Computed values

1. Sr2SnS4 (space group P21/m): r²SCAN ⟨dNN⟩ (Sn site, 4-fold coordination) 2.381 angstrom
2. Pb3SnSTe3 (space group R3m): HSE (remark: without LO-TO splitting) highest-frequency Γ mode without LO–TO splitting 185 cm^-1
3. orthorhombic BaMg2O3 (space group Immm, #71): LDA volume 12.7 A^3/atom
4. orthorhombic NbPd (space group Pmma, #51), on the lattice of VPd: HISS calculated energy gap 0.00 eV
5. rhombohedral InGa3N4 (space group R3m, #160): r²SCAN volume 12.4 A^3/atom
6. monoclinic Ge5C3 (space group Cm, #8), +2% biaxial strain in the (001) plane: r²SCAN (remark: without LO-TO splitting) highest-frequency Γ mode without LO–TO splitting 834 cm^-1
7. YIrAl4Si2 (space group P4/mmm): PET-OMAD-S (machine-learned potential) (remark: without LO-TO splitting) highest-frequency Γ mode without LO–TO splitting 478 cm^-1
8. CaYIr4 (space group F-43m), +2% biaxial strain in the (001) plane: HISS (remark: doubtful: the cell isn't fully relaxed) calculated energy gap 0.00 eV
9. orthorhombic Zr2HfN (space group Immm, #71), on the lattice of Zr2TiN: r²SCAN electrical resistivity at 300 K 30.1 micro-ohm cm
10. CaMg2N2 (space group P-3m1), -2.25% uniaxial strain along [0001]: r²SCAN strain averaged over the two transverse directions 0.440 %
11. Cd2SeTe (space group P-4m2), -1.5% uniaxial strain along [001]: PBE0 calculated lowest direct bandgap 1.783 eV
12. Cs2Na2HfTe4 (space group C222): rev-vdW-DF2 volume 43.1 A^3/atom
13. monoclinic CsAgAlF6 (space group C2, #5): GGA-PBEsol formation energy from the elements -2.56 eV per atom
14. Pt3Al (space group I4/mcm): WC average DOS within approximately ±0.4 eV of the Fermi level 0.546 states/eV per atom
15. orthorhombic TiB (space group Pnma, #62): r²SCAN average DOS within approximately ±0.2 eV of the Fermi level 0.458 states/eV per atom
16. ZrGa2-type TiAl2, -2% biaxial strain in the (100) plane: AM05 volume 15.1 A^3/atom [experimental value: unstrained TiAl2 (Cmmm): volume = 16.09 Å³/atom (diffraction)]
17. cinnabar (HgS), +0.8% biaxial strain in the (11-20) plane: rVV10 volume 25.3 A^3/atom [experimental value: unstrained HgS (P3221): volume = 23.55 Å³/atom (diffraction)]
18. trigonal SrMgPCl (space group P3m1, #156): GGA-PBEsol volume 26.2 A^3/atom
19. cubic TiTaMo2 (space group F-43m, #216): RPA@r2SCAN formation energy from the elements -0.04 eV per atom
20. paramontroseite VO2 (space group Pnma, #62), -2.4% biaxial strain in the (010) plane: HSE magnetization M 0.33 μB/atom
21. monoclinic Se2O (space group C2, #5): optPBE-vdW (remark: doubtful: it relaxed to a cell whose proportions differ from the given one's by over 8%) volume 20.9 A^3/atom
22. orthorhombic CaCoAuGe2 (space group F222, #22): HSE12s (remark: doubtful) volume 19.2 A^3/atom
23. cubic Ba3Ca (space group Pm-3m, #221), on the lattice of Ba3Sr: HSE calculated energy gap 0.00 eV
24. monoclinic In4Sb3P (space group Cm, #8): BEEF-vdW volume 34.6 A^3/atom
25. tetragonal GeS2 (space group I-42d, #122): GGA-PBEsol (remark: without LO-TO splitting) highest-frequency Γ mode without LO–TO splitting 396 cm^-1
26. cubic Ba2GaNbO6 (space group Fm-3m, #225): MACE-MPA-0+D3(BJ) (machine-learned potential) volume 13.3 A^3/atom
27. trigonal Al2BP3 (space group P3m1, #156): M06 calculated energy gap 2.62 eV
28. tetragonal Ga3B4P7 (space group I-4m2, #119), at 1.5 GPa: HSE volume 14.8 A^3/atom
29. hexagonal InGaO3 (space group P63/mmc, #194), +0.75% shear strain between [0001] and [11-20]: SCAN+rVV10 energy relative to the unstrained structure -0.647 meV per atom, shear stress σs 0.645 GPa
30. orthorhombic HgBe4Se4Te (space group Imm2, #44): GGA-PBEsol lowest q = 0 optical phonon frequency ν_opt (minus sign if imaginary) 28.57 cm^-1, relative permittivity εr (electronic contribution, averaged over directions) 7.646, orientationally averaged refractive index in the long-wavelength limit 2.765
31. hexagonal TiNbGaC (space group P-6m2, #187): GGA-PBEsol volume 13.7 A^3/atom
32. orthorhombic LaLu3O6 (space group Pmn21, #31), -1% biaxial strain in the (100) plane: GGA-PBEsol lowest q = 0 optical phonon frequency ν_opt (minus sign if imaginary) 51.34 cm^-1, relative permittivity εr (electronic contribution, averaged over directions) 5.080, orientationally averaged refractive index in the long-wavelength limit 2.254